Simulation summary

When Ag2CoSn (space group Pm, #6) (spin-paired calculation) is calculated with GGA-PBEsol, the lattice constant a is 5.400 Å, the lattice constant b is 4.342 Å, the lattice constant c is 5.529 Å, the density is 10.08 g/cm³ and the mean distance to the nearest neighbour is 2.638 Å.
We ran optB88-vdW on CdZnTe2 (space group P3m1) (remark: without LO-TO splitting) and found that its highest zone-center phonon is 170 cm⁻¹.
When Cd5S2Se2Te (space group Imm2) is calculated with GGA-PBEsol (remark: doubtful: the gap is so narrow that the bands may be inverted), the electron effective mass is 0.06 electron masses.
We ran GGA-PBEsol on GaAl2 (space group P-3m1, #164) (under uniaxial strain of +3% in the [0001] direction) and found that its theoretical band gap is 0.00 eV.
When In2YAl3N6 (space group Cm, #8) is calculated with SevenNet-0 (machine-learned potential), the bulk modulus is 147 GPa.
We ran GGA-PBEsol on corundum-type indium oxide (-1.6% biaxial strain parallel to (0001)) and found that its lowest optical phonon at the zone centre (negative if imaginary) is 123.2 cm⁻¹.
We ran GGA-PBEsol on Fe2In (space group Cmmm, #65) (using the Fe2Al cell parameters) and found that its density of states within about 0.4 eV of the Fermi level is 0.950 states/eV per atom and its largest spin moment on one atom is 1.805 μB.
When TiSiC2 (space group P3m1) (+2% biaxial strain in the (0001) plane, other dimensions held) is calculated with GGA-PBE (remark: doubtful), the mean electronic relative permittivity is 13.62.
When Cd6SSe5 (space group Cm, #8) is calculated with PET-OMAD-S (machine-learned potential), the formation energy is -0.57 eV per atom.
We ran LDA on Pb2HfTiO6 (space group P4mm, #99) (+1.5% biaxial strain parallel to (001)) and found that its energy relative to the unstrained cell is 4.860 meV/atom and its mean in-plane stress, positive in tension is 4.247 GPa.
We ran PET-OMAD-S (machine-learned potential) on a 2D form of SnPtS4 (+3% uniaxial strain along the shortest lattice vector) and found that its energy relative to the unstrained cell is 7.007 meV/atom and its uniaxial stress, positive in tension is 2.014 N/m.
We ran GGA-PBE on SbNb2PO10 (space group Pm) and found that its volume is 14.7 Å³ per atom.
We ran SCAN on Li2PdAl (space group F-43m, #216) and found that its volume is 13.7 Å³ per atom. Experiment gives Li2PdAl (F-43m) a volume of 13.72 Å³/atom (diffraction).
When CuAu-ordered Ga2AsSb (space group P-4m2, #115) is calculated with PET-OMAD-S+D3(BJ) (machine-learned potential), the shear modulus (Hill average) is 33.69 GPa, the Young's modulus (Hill average) is 85.53 GPa, the elastic constant C11 is 111.0 GPa, the elastic constant C12 is 26.17 GPa, the elastic constant C13 is 47.65 GPa and the elastic constant C33 is 91.04 GPa.
We ran SevenNet-l3i5 (machine-learned potential) on MgCd3Cu2O6 (space group P3m1, #156) and found that its volume is 14.1 Å³ per atom.
When CdMg2ZnO4 (space group Pm, #6) (applied [010]–[001] shear of +1.12%) is calculated with GLLB-SC, the theoretical smallest direct gap is 3.563 eV.